DFT results

HSE06 gives the point defect Ge_In in CuAu-ordered copper indium disulfide (P-4m2, No. 115) (substituted fraction x = 1/8) (remark: doubtful: the moment doesn't fit the electron count, so bands are partly filled on this k-mesh) a theoretical widest gap in the density of states around EF of 0.380 eV, a theoretical electronic gap between occupied and empty levels of 0.000 eV, a net spin magnetic moment per cell of 0.750 Bohr magnetons and a maximum local spin moment of 0.121 Bohr magnetons. As measured, undoped CuInS2 (chalcopyrite, I-42d) has a band gap of 1.53 eV (single crystal, 300 K, spectroscopic ellipsometry).
HSE06 gives the point defect Si_Ga (site 6 of 8) in rhombohedral ordered GaP0.75As0.25 (R3m, No. 160) (substituted fraction x = 1/24) (remark: doubtful) a theoretical widest gap in the density of states around EF of 1.517 eV. In experiments on GaP0.75As0.25 (alloy, F-43m), the band gap is 2.12 eV (300 K, indirect, single-crystal epitaxial film, optical measurement).
HSE06 predicts that tetragonal ordered Sr0.5Ca0.5TiN2 (P4mm, No. 99) has a theoretical widest gap in the density of states around EF of 1.940 eV and a theoretical electronic gap between occupied and empty levels of 1.940 eV.
HSE06 gives triclinic Al3GaIn2Sb6 (P1, No. 1) a theoretical widest gap in the density of states around EF of 1.217 eV and a theoretical electronic gap between occupied and empty levels of 1.217 eV.
DD-RSH-CAM predicts that the point defect V_P^0 (site 1 of 4) in trigonal Al3Ga3P4As2 (P3m1, No. 156) (48-atom supercell) (remark: doubtful) has a theoretical widest gap in the density of states around EF of 0.446 eV, a net spin magnetic moment per cell of 0.500 Bohr magnetons and a maximum local spin moment of 0.059 Bohr magnetons.
revPBE0 predicts that rhombohedral TlScCs2I6 (R-3, No. 148) has a theoretical widest gap in the density of states around EF of 4.196 eV and a theoretical electronic gap between occupied and empty levels of 4.196 eV.
HSE06 gives the point defect V_Al^0 (site 2 of 2) in orthorhombic ordered AlAs0.5Sb0.5 (Pmc21, No. 26) (64-atom supercell) a theoretical widest gap in the density of states around EF of 0.757 eV and a theoretical electronic gap between occupied and empty levels of 0.000 eV.
rev-vdW-DF2 gives zincblende magnesium selenide a theoretical widest gap in the density of states around EF of 2.568 eV and a theoretical electronic gap between occupied and empty levels of 2.568 eV. In the lab, MgSe (F-43m) shows a band gap of 4.0 eV (zincblende).
r2SCAN predicts that the point defect Sc_Zn in chalcopyrite-type zinc silicon diphosphide (substituted fraction x = 1/8) (remark: doubtful: the moment doesn't fit the electron count, so bands are partly filled on this k-mesh) has a theoretical widest gap in the density of states around EF of 1.433 eV and a theoretical electronic gap between occupied and empty levels of 0.000 eV. As measured, undoped ZnSiP2 (I-42d) has a band gap of 2.2 eV (approximate value).
HSE06 predicts that the point defect V_O^0 (site 1 of 5) in monoclinic CrCa2PO7 (Cm, No. 8) (33-atom supercell) (remark: doubtful) has a theoretical widest gap in the density of states around EF of 1.007 eV.
r2SCAN predicts that the point defect Ga_As^0 (site 4 of 4) in monoclinic ordered In0.6Ga0.4P0.2As0.8 (Cm, No. 8) (30-atom supercell) has a theoretical widest gap in the density of states around EF of 0.339 eV and a theoretical electronic gap between occupied and empty levels of 0.000 eV.
r2SCAN predicts that tetragonal ordered ZnS0.75Te0.25 (P-4m2, No. 115) has a theoretical widest gap in the density of states around EF of 1.589 eV and a theoretical electronic gap between occupied and empty levels of 1.589 eV.